Computed values

[r2SCAN meta-GGA] L12 TiPt3 (311) surface, d_slab = 3.5 Å: work function Φ = 4.77 eV; vs experiment: TiPt3 (Pm-3m): work function = 5.02 eV (single crystal, (111) face, ultraviolet photoelectron spectroscopy)
[r2SCAN meta-GGA] TiNbVIr in F-43m, (110) surface, 6.5 Å film: work function Φ = 4.44 eV
[HSE06 hybrid DFT] Sc3GeS2 in P-3m1, (11-20) surface, 7.4 Å film: work function Φ = 3.62 eV
[WC] SrRu2Ge2 (101) surface in No. 139, d_slab = 4.0 Å: work function Φ = 4.47 eV
[HSE12] Ti4SnBiN2 (11-20) surface in No. 187, d_slab = 4.8 Å (remark: doubtful: the k-mesh, or the interpolation on it, may be too coarse): work function Φ = 3.80 eV
[HSE03] IrIn (100) surface in No. 12, d_slab = 12.0 Å: work function Φ = 4.07 eV
[DFT-LDA] CoTeS in No. 156, two-dimensional (2D) nanosheet, 1 monolayer (remark: doubtful): work function Φ = 4.59 eV
[GGA-PBEsol] RhCo4 (001) surface in No. 139, d_slab = 8.7 Å: work function Φ = 4.60 eV
[r2SCAN+D3(BJ)] AuCu3-type YbSn3 (111) surface, d_slab = 8.0 Å: work function Φ = 3.84 eV
[DFT-LDA] MgHfBi, (100) film, about 11 Å thick ({110} on the underlying tetragonal axes), with Cd for the outermost Mg: work function Φ = 4.07 eV
[r2SCAN+SOC] Pt2Au2Cu3 in P-1, (001) surface, 12.3 Å film: work function Φ = 5.11 eV
[r2SCAN+SOC] Ca2Pd6Ge3 in P-62m, (10-10) surface, 6.3 Å film: work function Φ = 3.42 eV
[r2SCAN+D3(BJ)+SOC] Ir2PdGa3 (110) surface in No. 123, d_slab = 4.1 Å: work function Φ = 4.95 eV
[r2SCAN meta-GGA] CTa2, (11-20)-cut slab, thickness ≈ 8 Å, Nb substituted for the outermost Ta: work function Φ = 3.33 eV
[r2SCAN+D3(BJ)] PdCu5Zn6 (010) surface in No. 65, d_slab = 17.2 Å: work function Φ = 4.56 eV
[r2SCAN meta-GGA] CaLaCo4Ge4 (101) surface in No. 123, d_slab = 3.7 Å: work function Φ = 4.65 eV
[r2SCAN meta-GGA] La6Co2N in C2/m, (110) surface, 7.5 Å film: work function Φ = 2.50 eV
[r2SCAN meta-GGA] VCdI4, neutral cadmium vacancy defect in a sheet, 36 atoms/cell: work function Φ = 5.61 eV
[r2SCAN meta-GGA] TiIr3 (0001) surface in No. 194, d_slab = 8.8 Å: work function Φ = 4.94 eV
[r2SCAN+rVV10] Ta2MoN3 (11-20) surface in No. 187, d_slab = 8.7 Å: work function Φ = 4.63 eV
[r2SCAN meta-GGA] Ti4C2GeSn (11-20) surface in No. 187, d_slab = 7.8 Å: work function Φ = 3.62 eV
[r2SCAN+rVV10+SOC] V3Rh2Pt in P4/mmm, (110) surface, 7.6 Å film: work function Φ = 4.81 eV
[WC] YAu3Ga2 (100) surface in No. 12, d_slab = 22.9 Å: work function Φ = 4.39 eV
[DFT-LDA] NbMo (110) surface in No. 221, d_slab = 9.0 Å: work function Φ = 4.68 eV
[r2SCAN+SOC] BaMg2Ag2Ga2 (10-11) surface in No. 166, d_slab = 3.9 Å: work function Φ = 3.55 eV
[r2SCAN meta-GGA] SnGeSe4, Bi substituting for Sn in a sheet, 1 in 4: work function Φ = 6.07 eV
[r2SCAN meta-GGA] LaYNiCu (010) surface in No. 38, d_slab = 11.3 Å: work function Φ = 3.13 eV
[GGA-PBEsol] MgSc3In2, (10-10)-cut slab, slab thickness ca. 9 Å, Miller indices {211} referred to the underlying cubic lattice: work function Φ = 3.69 eV
[r2SCAN meta-GGA] IrAu2Zn5 in I4/mmm, (100) surface, 8.0 Å film (remark: doubtful: the cells may differ in a second way, such as a distortion that only some of them made, so their differences needn't come from the stated change): work function Φ = 4.18 eV
[GGA-PBEsol] Zr6GeBi2 (10-10) surface in No. 189, d_slab = 19.8 Å: work function Φ = 3.80 eV
[r2SCAN meta-GGA] Ag2Cu (001) surface in No. 129, d_slab = 11.1 Å: work function Φ = 4.22 eV
[r2SCAN+rVV10] Sr2Ni2As2N in C2/m, (010) surface, 7.9 Å film: work function Φ = 3.81 eV